First-principles data

compound & symmetry & theory & remark & result & measured \\
\hline
AsFr2Na & P63/mmc & r²SCAN + SOC & - & magnitude of the valence-band spin splitting 0.00 meV; coefficient α of the SOC-induced valence-band spin splitting 0.00 eV Å; spin-splitting energy ΔE (CB) 0.00 meV; linear spin-splitting coefficient of the conduction band 0.00 eV Å & - \\
La12ZrIn3 & P4/mmm & r²SCAN & - & elastic stiffness constant C11 55.3 GPa; elastic stiffness constant C12 24.6 GPa; elastic stiffness constant C13 25.9 GPa; elastic stiffness constant C33 57.8 GPa; elastic stiffness constant C44 21.7 GPa; elastic stiffness constant C66 27.0 GPa & - \\
TiV2Pd & Ama2 & r²SCAN & - & ρλ along the worst axis 30.8 ×10⁻¹⁶ Ω m²; degree of transport spin polarisation -2 % & - \\
CaCuScTe3 & Pnma & r²SCAN+rVV10 & - & electron DOS mass m_de 0.97 m_0; effective density of states at the conduction band edge at 300 K 2.4e+19 cm⁻³; gap to the next-higher conduction band 0.00 eV; hole effective mass 0.47 m_0; hole density-of-states effective mass 0.71 m_0; effective density of states for holes at T = 300 K 1.5e+19 cm⁻³ & - \\
BLi3O8P2 & P-1 & r²SCAN shifted to the HSE06 gap & - & n_∞ 1.57; clamped-ion dielectric permittivity ε(∞) 2.47; real refractive index (589 nm) 1.58; optical birefringence (λ → ∞) 0.008; birefringence value (Δn) at λ = 589 nm 0.008; V-number 93 & - \\
CaCu8Ni4 & I4/mmm & r²SCAN & - & avg. Bader charge (Ca) 1.39 e; avg. Bader charge (Ni) -0.24 e; avg. Bader charge (Cu) -0.06 e & - \\
beta-BaO6P2 & - & r²SCAN & - & average Bader volume of Ba 24.3 Å^3; average Bader volume of P 2.9 Å^3; average Bader volume of O 16.0 Å^3 & - \\
Bi2Nb2O12PbSrTi & I4mm & r²SCAN & - & atomic volume 13.1 Å3/atom & - \\
Cs3YSb2 & Ibam & r²SCAN+rVV10 shifted to the HSE06 gap & - & refractive index along the a axis at 589 nm 3.11; b-axis refractive index at 589 nm 3.21; refractive index at 589 nm for light polarized along c 3.06 & - \\
Au2CuLa3 & Cmmm & r²SCAN & - & elastic stiffness constant C11 94.2 GPa; elastic stiffness constant C12 50.8 GPa; elastic stiffness constant C13 53.0 GPa; elastic stiffness constant C22 89.8 GPa; elastic stiffness constant C23 49.8 GPa; elastic stiffness constant C33 93.7 GPa & - \\
C4H13Na5O16P2 & C2/c & r²SCAN+rVV10 & - & calculated E_g^dir 5.63 eV & - \\
kingstonite (Rh3S4) & - & r²SCAN & - & avg. Bader charge (Rh) 0.45 e; avg. Bader charge (S) -0.34 e & - \\
F4Mn3O2 & P21/c & r²SCAN+U & - & PDOS(E_F) of manganese 3d orbitals per eV per atom of Mn 0.080; PDOS(E_F) of oxygen 2p orbitals per eV per atom of O 0.060; PDOS(E_F) of fluorine 2p orbitals per eV per atom of F 0.012 & - \\
Li4MnPu3Se8 & R-3m & r²SCAN & - & density of states at the Fermi level 0.53 per eV per atom & - \\
In2MgZr & P4/mmm & r²SCAN & - & G 53.5 GPa; modulus of elasticity in tension 131 GPa; Poisson's ratio ν 0.23; calculated density 6.68 g cm⁻³; K 80.2 GPa; universal anisotropy factor A_U 0.04 & - \\
K2OsO2Br4 & I4/mmm & r²SCAN+rVV10 & - & electron mass m* in the basal (ab) plane 0.69 m_0; electron effective mass along c 16 m_0 & - \\
ErGe2Ru2 & I4/mmm & r²SCAN & - & absorptive part of the interband relative permittivity at 0.5 eV 28; absorptive part of the interband relative permittivity at 0.75 eV 36; absorptive part of the interband relative permittivity at 1 eV 20; absorptive part of the interband relative permittivity at 1.25 eV 14; absorptive part of the interband relative permittivity at 1.5 eV 10; absorptive part of the interband relative permittivity at 2 eV 16 & - \\
HfO5S & C2/c & r²SCAN & - & a-axis electron effective mass 0.86 m_0; conduction-band effective mass along b 18 m_0 & - \\
FeLi4O6Pt & C2 & r²SCAN+U & - & net magnetization 0.44 T; spin polarization at the Fermi level 100 % & - \\
CrFe2Ni & I-4m2 & r²SCAN & - & R at λ = 450 nm 61 %; R at λ = 550 nm 58 %; R at λ = 633 nm 59 %; R at λ = 650 nm 60 % & - \\
IrNi & C2/m & r²SCAN & - & max. atomic-sphere spin moment m_s 0.60 μB & - \\
Ba2Cu2RhF12 & P-1 & r²SCAN & - & elastic stiffness constant C24 6.6 GPa; elastic stiffness constant C25 0.6 GPa; elastic stiffness constant C26 -6.9 GPa; elastic stiffness constant C34 -0.5 GPa; elastic stiffness constant C35 2.3 GPa; elastic stiffness constant C36 -4.6 GPa & - \\
BaPtPuO6 & P-31c & r²SCAN & - & enthalpy of formation -2.14 eV atom⁻¹ & - \\
C2CoTh & Amm2 & r²SCAN & - & real relative permittivity (n² − k²) at 633 nm 10; Im(ε) at 633 nm 17 & - \\
Zr6GaSb2 & P-62m & r²SCAN & - & N(E_F) including spin-orbit coupling 0.30 per eV per atom & - \\
Pd9Sc2Ti & P4/mmm & r²SCAN & - & d_NN(Pd–Pd) 2.73 Å; closest Ti–Pd contact distance 2.73 Å; closest Sc–Pd contact distance 2.79 Å & - \\
Mo3Sc & Immm & r²SCAN & - & unscreened Drude plasma energy 5.47 eV; lowest unscreened intraband plasma energy over electric-field directions 4.89 eV; energy of the lowest plasmon mode 10.91 eV; quasi-static Q_LSPR (−ε_1/ε_2) at 633 nm 0.12; solar absorptance α_s (opaque) 34 %; luminous transmittance of a 10 nm thick film 14 % & - \\
Na2Sn3Zn & Cm & r²SCAN & - & colour parameter L* 79; CIE a* 1; b* value -6; CIE 1976 a,b chroma 6 & - \\
Ta2SeS2 & P21/m & r²SCAN & metallic, and in good metals electrons carry most of the heat & B/G 1.73; longitudinal sound velocity 4.19 km s⁻¹; shear wave velocity 2.39 km s⁻¹; average speed of sound 2.66 km s⁻¹; θ_D 297 K; minimum phonon thermal conductivity 0.70 W m⁻¹ K⁻¹ & - \\
CaO6Sr2W & P21/c & r²SCAN & - & B_0 127 GPa & - \\
Ag2As2O7 & C2/m & r²SCAN & - & B_0 77 GPa & - \\
S3SeSn4 & Pmn21 & r²SCAN+rVV10 & - & calculated minimum direct band gap with spin-orbit coupling 0.49 eV & SnS0.75Se0.25 (alloy, orthorhombic, Pnma): smallest direct gap = 1.2 eV (film, UV-Vis transmission) \\